Calculated properties

* Gd2Te3 in #62, (001)-oriented surface, 11.6 Å film: DFT-PBEsol net magnetic moment μ 2.80 Bohr magnetons per atom
* Nb4W3Mo2 in #164: HSE12s calculated bandgap energy 0.00 eV
* ZrCoPt2 in #139: DFT-PBEsol polycrystalline P-wave velocity 4.939 km s⁻¹, polycrystalline transverse sound velocity 2.636 km s⁻¹, Debye characteristic temperature from elastic data 354.8 K
* Ca2MgInO in #123: DFT-PBEsol density of states N(E) averaged over approximately EF ± 0.4 eV 0.327 states/eV per atom, Γ-point frequency of the computational cell's topmost phonon branch 373.0 1/cm
* Rh4Pt5, (110) film, about 12 Å thick ({100} on the underlying cubic axes), with Ni for the outermost Pt: DFT (LDA) workfunction 4.93 eV
* Co5BSi2 in #140: DFT-r2SCAN E_f -0.31 eV atom⁻¹
* Lu3NiGa2InGe2 in #38: DFT-HSE06 calculated bandgap energy 0.00 eV
* Ba3Al2Sn2 in #71, (100)-oriented surface, 4.6 Å film: DFT-r2SCAN surface energy per unit area 0.67 J m-2
* Fe3Pt5 in #15, Al_Fe (next to 4 Fe and 8 Pt), 1 in 12: DFT-r2SCAN unit cell dimension a 10.44 Å, lattice parameter b 9.524 Å, cell length c 5.213 Å, doped-site bond distance d_avg, averaged over the 12 nearest neighbours 2.701 Å, per-atom volume change ΔV/V0 0.161 %
* Hf2TiSe6, neutral Hf-on-Ti antisite in a sheet, 36-atom cell: DFT-HSE06 conduction band minimum below the vacuum level 4.99 eV
* Rb3MnH5 in #140, Cr_Mn, 1 in 4: DFT-PBEsol (remark: not the ground state) net spin magnetisation per cell 19 Bohr magnetons, maximum local spin moment 3.447 Bohr magnetons
* GaSb in P42/mnm, (001) surface, 4.3 Å film: vdW-DF-cx calculated min. direct gap 1.438 eV; vs experiment: bulk GaSb (zincblende, F-43m): band gap = 0.75 eV (300 K, direct)
* Hf2Pt9Sb in P4/mmm, neutral Pt vacancy (site 2 of 4), 24-atom cell, from the pure elements: DFT-r2SCAN E_form 2.02 eV
* Y6Sb2As3Te in P-1: DFT-r2SCAN density of states N(E) averaged over approximately EF ± 0.4 eV 0.205 states/eV per atom
* Ag2CdSiS4 in Pmn21, Bi substituting for Cd, 1 in 4: vdW-DF2 (remark: doubtful: it includes the strain energy of another functional's geometry) substitution energy E_sub 1.81 eV
* Al8C3N4 in R-3m: optPBE-vdW density of states N(E) averaged over approximately EF ± 0.4 eV 0.091 states/eV per atom
* GaAlS3 in #62: DFT-PBEsol bulk modulus K 43 GPa
* CuS2 in R-3m: r²SCAN+D3(BJ)-ATM atomic volume 16.9 Å³/atom; vs experiment: CuS2 (P21): volume = 15.50 Å³/atom (293 K, diffraction)
* TmH3 in #194: DFT-r2SCAN calculated bandgap energy 0.00 eV
* BaInAlTe4 in P4/nbm: DFT-r2SCAN E_f -1.03 eV atom⁻¹
* RbCO2 in Pbam, (010) surface, 22.6 Å film: DFT-r2SCAN surface energy per unit area 1.48 J m-2
* SrCu in R-3m, (11-20) surface, 6.4 Å film: BEEF-vdW workfunction 3.04 eV
* FrCoBr3 in P63/mmc: BEEF-vdW maximum local spin moment 2.440 Bohr magnetons
* CsYbS2 in #166, (11-20)-oriented surface, 4.0 Å film: DFT-r2SCAN (remark: 4f levels left out) conduction band minimum below the vacuum level 1.79 eV
* Y3NiIn2Ga3 in P-62m, (10-10) surface, 18.4 Å film: DFT-PBEsol workfunction 3.59 eV
* Ir3Sn7 in #229, Pt_Ir, 1 in 12: DFT-HSE06 substitution energy E_sub 0.44 eV
* NaAg3ZrS4 in #215: MACE-MPA-0 (machine-learned potential) VRH Poisson's ratio 0.310, polycrystalline P-wave velocity 3.550 km s⁻¹, polycrystalline transverse sound velocity 1.862 km s⁻¹, Debye characteristic temperature from elastic data 209.0 K
* NbRu2RhAl2 in #99: DFT-PBEsol atomic volume 14.0 Å³/atom
* Sc2ZrGa2 in P4/mbm: DFT-PBEsol lowest zone-center optical phonon frequency (negative if imaginary) 79.38 1/cm
* CdI2-type CaI2 in #164, freestanding sheet, 4 layers: HSE12 conduction band minimum below the vacuum level 2.31 eV
* Y3Se2S2 in #12, (001)-oriented surface, 13.6 Å film: BEEF-vdW workfunction 4.03 eV
* Au3Cu2 in #139, Li_Cu, 1 in 10: DFT-HSE06 (remark: doubtful: it includes the strain energy of another functional's geometry) substitution energy E_sub -0.95 eV